Computed values

formula, symmetry, system, observed, functional, calculated band gap Eg [eV]
orthorhombic Sr2TaNO3, "Immm, No. 71", ε_biax = +3% in the (001) plane, -, DFT-HSE06, 1.79
triclinic C10H6Se2, "P-1, No. 2", -, -, HSE06+D3, 3.11
monoclinic TiVO4, "C2/m, No. 12", -, -, DFT-r2SCAN, 0.67
trigonal Sn3S4Te2, "P3m1, No. 156", at the lattice parameters of Mo3S4Te2, -, r²SCAN+rVV10, 0.00
rhombohedral Na2FeRuO6, "R-3, No. 148", -, -, DFT-PBEsol, 0.00
monoclinic BaIn2O4, "P21/m, No. 11", ε_biax = -1.6% in the (100) plane, "unstrained BaIn2O4 (monoclinic, P21/c): band gap 2.8 eV (powder, diffuse reflectance)", DFT-HSE06, 3.77
trigonal IrAgCu2Ga4, "P3m1, No. 156", -, -, DFT-r2SCAN, 0.00
rhombohedral Hg2Mg5S4Se3, "R3m, No. 160", ε_biax = +1.5% in the (11-20) plane, -, DFT-r2SCAN, 0.55
orthorhombic BaAg2Pd, "Cmcm, No. 63", ε_biax = -1.6% in the (100) plane, -, vdW-DF-cx, 0.00
tetragonal Sc4Pd4SnPb, "P4/m, No. 83", -, -, DFT-PBEsol, 0.00
tetragonal carbon ditelluride (CTe2), "P42/mnm, No. 136", -, -, rVV10, 0.94
monoclinic Na2Li2MoO4, "C2/m, No. 12", -, -, DFT-r2SCAN, 0.00
tetragonal LiGa6Al, "P4/mmm, No. 123", 10 GPa, -, DFT-HSE06, 0.00
monoclinic Zn3HgSSe3, "Pm, No. 6", -, -, DFT-HSE06, 1.58
monoclinic TiPt2Al5, "P2/m, No. 10", -, -, DFT-HSE06, 0.00
rhombohedral Lu3MnFeSb3O14, "R-3m, No. 166", at the lattice parameters of La3MnFeSb3O14, -, DFT-PBEsol, 0.00